Calculated properties

crystal  space group  system  functional  remark  result  observed
La2Rh2Pd  P4/mbm  (100) surface, 11.0 Å film  EV93  -  work function φ 2.59 eV  -
tetragonal BaPtAl6  P4/mmm, no. 123  Vac_Al^× (9-fold site), periodic cell with 32 atoms  r²SCAN  -  density of electronic states g(E) within roughly 0.4 eV on either side of the Fermi level 0.339 states/eV per atom  -
cubic Cs2LiFeCl6  Fm-3m, no. 225  (110)-oriented surface, 14.1 Å thick film  GGA-PBEsol  not the ground state  surface formation energy 0.17 J m-2  -
orthorhombic Y2Co3ZnGe4  C222, no. 21  Sc_Y, 1 of 6 replaced  BEEF-vdW  doubtful: it includes the strain energy of another functional's geometry  substitutional energy 0.68 eV  -
orthorhombic KLiCu2Br4  I222, no. 23  (001)-oriented surface, 8.3 Å thick film  DFT-LDA  doubtful: it includes the strain energy of another functional's geometry  surface formation energy 0.26 J m-2  -
monoclinic MgSc5Se6  C2/m, no. 12  (010)-oriented surface, 5.7 Å thick film  GGA-PBEsol  -  surface formation energy 1.00 J m-2  -
orthorhombic La2SnO5  Pbam, no. 55  Bi_Sn, 1 of 4 replaced  GGA-PBEsol  doubtful  total magnetic moment per cell 0.497 μB; largest on-site spin moment 0.068 μB  -
Mg3La3AuIn2  P31m  -  GGA-PBEsol  -  density of electronic states g(E) within roughly 0.4 eV on either side of the Fermi level 0.845 states/eV per atom  -
Cs2RbK2CuSb2  R-3m  -  HSE  -  theoretical widest gap in the density of states around EF 1.658 eV; theoretical gap between the highest occupied and lowest unoccupied levels 1.658 eV  -
Ba2YS3  -  (10-10)-oriented film, thickness ≈ 14 Å, indices referred to the ordered cell, Ca substituted for the outermost Ba  HSE  -  density of electronic states g(E) within roughly 0.2 eV on either side of the Fermi level 0.277 states/eV per atom  -
tetragonal MnPt5P  P4/mmm, no. 123  -  r²SCAN  -  cell parameter a 3.909 angstrom; c 6.936 angstrom  a = 3.897, c = 6.932 Å (single crystal, 300 K, single-crystal XRD)
BaNiCu2  R-3m  -  HSE  -  density of electronic states g(E) within roughly 0.2 eV on either side of the Fermi level 0.367 states/eV per atom; avg. Fermi velocity vF 6.407 10⁵ m/s  -